EAM (force field) run on W2Ti in Cmmm finished: volume = 16 Å³ per atom
DFT (r2SCAN) run on YZrZn2 in #123 finished: resistivity times mean free path, ρλ (in the basal plane) = 15.12 10⁻¹⁶ Ω m², resistivity times mean free path, ρλ (along c) = 25.15 10⁻¹⁶ Ω m²
DFT (LDA) run on B20 CoSi in P213, +2.4% uniaxial strain along [110], other dimensions held finished: energy relative to the unstrained cell = 7.521 meV/atom, uniaxial stress, positive in tension = 9.407 GPa
LAK run on B1 MgO, -2% uniaxial deformation along [001] finished: theoretical smallest direct gap = 6.027 eV [lab value: unstrained MgO (magnesia, Fm-3m): band gap = 7.8 eV]
optB86b-vdW run on Sc2InAl3N6 in #156, in the Sc2GaAl3N6 lattice finished: theoretical band gap = 1.1 eV
optPBE-vdW run on Ba2CaPbS4 in P2/m finished: volume = 29 Å³ per atom
DFT (r2SCAN) run on Ca2Ir3As in #166 finished: density of states within about 0.2 eV of the Fermi level = 0.468 states/eV per atom
DFT-PBEsol run on Zn2SiO4 in #121 finished: hole mass (harmonic mean over directions) = 1.760 m_e, shear modulus (Hill average) = 35.53 GPa, Young's modulus (Hill average) = 96.09 GPa, elastic constant C11 = 138.8 GPa, elastic constant C12 = 87.82 GPa
TASK run on ordered Cd0.75Zn0.25Te0.75S0.25 in #25 finished: hole mass (harmonic mean over directions) = 0.502 m_e
GW (G₀W₀@r2SCAN) run on ordered Mg0.6Zn0.4Se in #12 finished: theoretical band gap = 1.4 eV
r2SCAN+rVV10 run on CdHg5S2Te4 in #156 finished: energy of formation = -0.2 eV per atom
DFT (r2SCAN) run on KNa2TlBrCl3 in #6, (001) in-plane biaxial strain of -3% finished: energy relative to the unstrained cell = 4.974 meV/atom, mean in-plane stress, positive in tension = -0.983 GPa
PET-OMat-S (machine-learned potential) run on ordered PtAl0.75Ga0.25 in #229 (remark: doubtful: the cell and its end members may not have kept one structure) finished: energy of mixing from PtAl and PtGa in the Pm-3m structure = 8.248 meV/atom
DFT (LDA) run on Sr4SSe3 in Pmmm (remark: doubtful: it includes the strain energy of another functional's geometry) finished: energy of formation = -2.1 eV per atom
DFT (LDA) run on HgTe in F-43m, -4.5% biaxial strain in the (001) plane (remark: without LO-TO splitting) finished: top optical phonon = 133 cm⁻¹ [lab value: HgTe (zinc blende, F-43m): highest zone-centre phonon = 116 cm⁻¹ (film, 1.5 K, resonant Raman scattering)]
PET-OMat-S (machine-learned potential) run on La3Zn2Si in #65 finished: shear modulus (Hill average) = 23.28 GPa, Young's modulus (Hill average) = 60.59 GPa, Poisson's ratio (Hill average) = 0.301, longitudinal speed of sound in a polycrystal = 3.674 km/s, transverse speed of sound in a polycrystal = 1.959 km/s, elastic Debye temperature = 219.2 K
DFT (r2SCAN) run on CoAu5 in #65 (remark: not the ground state) finished: lowest optical phonon at the zone centre (negative if imaginary) = 45.51 cm⁻¹
hybrid DFT (HSE06) run on ZnO in #223 finished: theoretical band gap = 2.7 eV [lab value: ZnO (wurtzite, P63mc): band gap = 3.4 eV (300 K)]
DFT (LDA) run on ordered Mg0.5Hg0.5SnAs1.5P0.5 in #1 finished: theoretical band gap = 0.0 eV
r2SCAN+SOC run on HfAuCu4 in #216, (001) in-plane biaxial strain of +1% finished: density of states within about 0.2 eV of the Fermi level = 0.500 states/eV per atom, energy relative to the unstrained cell = 2.330 meV/atom, mean in-plane stress, positive in tension = 2.688 GPa
DFT (r2SCAN) run on NaZnSb in P63/mmc finished: theoretical band gap = 1.1 eV
DFT-PBEsol run on LiCu2VS4 in #111 finished: highest zone-centre vibration of the computed cell = 476.9 cm⁻¹, shear modulus (Hill average) = 14.36 GPa, Young's modulus (Hill average) = 36.95 GPa, elastic constant C11 = 93.26 GPa, elastic constant C12 = 16.38 GPa, elastic constant C13 = 6.45 GPa
SOGGA run on TiNbMnRu in Cmm2 finished: volume = 14 Å³ per atom
DFT (r2SCAN) run on BaSrHgSb2 in #36 finished: lattice constant a = 4.838 Å, lattice constant b = 18.65 Å, lattice constant c = 7.880 Å, density = 6.250 g/cm³, mean distance to the nearest neighbour = 3.113 Å